Q: What does PET-OMAD-S (machine-learned potential) give for cubic TiCu2Zn (Fm-3m)?
A: The mean atomic volume is 12.9 Å3/atom.

Task: estimate the PET-MAD-S 1.6+D3(BJ) (machine-learned potential) result for monoclinic HfSn2S5Se (Cm).
Answer: mean atomic volume 23.3 Å3/atom

Q: What does DFT (LDA) give for SrMg2Zr3N6 (C2/m)?
A: The mean atomic volume is 12.2 Å3/atom.

As measured, Fe3N (P6322) has a volume of 10.58 Å³/atom (diffraction).
Task: estimate the DFT-PBEsol result for Fe3N (P6322).
Answer: mean atomic volume 9.6 Å3/atom

Task: estimate the DFT-PBEsol result for tetragonal YZnPO (P4/nmm).
Answer: mean atomic volume 15.8 Å3/atom

Q: What does r2SCAN+rVV10 give for tetragonal Zr3S2 (I4/mmm)?
A: The mean atomic volume is 19.2 Å3/atom.

When TaC (Fm-3m) is measured, the volume is 11.04 Å³/atom (diffraction).
Q: What does BEEF-vdW give for rock salt TaC?
A: The mean atomic volume is 11.2 Å3/atom.

Q: What does DFT (r2SCAN) give for tetragonal LiMgBN2 (I-4m2)?
A: The mean atomic volume is 12.5 Å3/atom.

Task: estimate the PET-OMAD-S (machine-learned potential) result for tetragonal KNa2SbO4 (I-42m).
Answer: mean atomic volume 16.4 Å3/atom

Task: estimate the DFT (LDA) result for monoclinic PbSnS2 (C2/m).
Answer: mean atomic volume 23.8 Å3/atom

Q: What does DFT (r2SCAN) give for tetragonal CsKRb2Li4Te4 (I4mm) (+0.75% biaxial strain in the (001) plane)?
A: The mean atomic volume is 33.1 Å3/atom.

Q: What does PET-OMat-S (machine-learned potential) give for monoclinic CaO2 (C2/c) (-3% biaxial strain in the (001) plane)?
A: The mean atomic volume is 12.3 Å3/atom.